| Formula | Symmetry | System | Method | Computed electronic band gap [eV] | experiment |
|---|---|---|---|---|---|
| Co2PtNi8 | C2/m, monoclinic | - | hybrid DFT (HSE06) | 0.00 | - |
| Ge4C | R-3m, rhombohedral | (11-20) surface plane, 5.6 Å thick layer | DFT (r2SCAN) | 0.00 | - |
| Ru2SbAsS2 | P21 | - | GW (G0W0 from PBE) | 1.42 | - |
| BaMgF4 | Cmcm, orthorhombic | - | DFT (LDA) | 6.69 | BaMgF4 (Cmc21): optical gap = 9.5 eV (absorption onset from transmission and excitation spectra) |
| Mg4ZnCd5Se8Te2 | Cm, monoclinic | - | hybrid DFT (HSE06) | 1.60 | - |
| Pd4Ni2Ge2Si | Amm2, orthorhombic | (0 1 0) surface plane, 10.9 Å thick layer | hybrid DFT (HSE06) | 0.00 | - |
| CdSnO3 | P21/m, monoclinic | - | HSEsol | 2.40 | CdSnO3 (Pnma): band gap = 3.0 eV (powder) |
| D019 Ti3Sn | P63/mmc | (10-11) surface, 6.9 Å film | r2SCAN+SOC | 0.00 | - |
| Sc4IrCoNi2 | R-3m, rhombohedral | (11-20) surface plane, 6.6 Å thick layer | DFT-PBEsol | 0.00 | - |
| Sc6BiO12 | R-3, rhombohedral | - | HSEsol | 0.00 | - |
| SrPd2Sb | Pnma | (100) surface, 11.6 Å film | hybrid DFT (HSE06) | 0.00 | - |
| Y2Sc2Cu4O4TeSe3 | I4mm, tetragonal | - | DFT-PBEsol | 1.01 | - |
| TlInTiF6 | Cm, monoclinic | - | HISS | 3.84 | - |
| Ta4MoCr | P4/mmm, tetragonal | - | vdW-DF3-opt1 | 0.00 | - |
| Ca5YAg3 | Amm2 | - | hybrid DFT (HSE06) | 0.00 | - |
| Zn2ZrGe2 | Cmcm, orthorhombic | (1 1 0) surface plane, 11.2 Å thick layer | r2SCAN+D3(BJ)-ATM | 0.00 | - |
| W4Mn | I4/m | - | PBEsol+DMFT | 0.00 | - |
| SnGe3STe3 | Pm, monoclinic | - | DFT (r2SCAN) | 0.28 | - |
| PtCoGe | - | thin (010)-oriented layer, around 9 Å in thickness, indices relative to the ordered structure's axes, outermost Co exchanged for Ni | DFT-PBEsol | 0.00 | - |
| Nb6Mn5Ru | Immm, orthorhombic | (0 0 1) surface plane, 12.9 Å thick layer | hybrid DFT (HSE06) | 0.00 | - |
| Ta4Mo | I4/mmm, tetragonal | - | HSEsol | 0.00 | - |
| CsKPdH4 | I-4m2, tetragonal | (1 0 0) surface plane, 12.1 Å thick layer | DFT-PBEsol | 2.58 | - |
| FrNa2Bi | Pmmn, orthorhombic | (0 1 0) surface plane, 7.6 Å thick layer | hybrid DFT (HSE06) | 0.54 | - |
| HfIrNi | P21/m, monoclinic | - | DFT (r2SCAN) | 0.00 | - |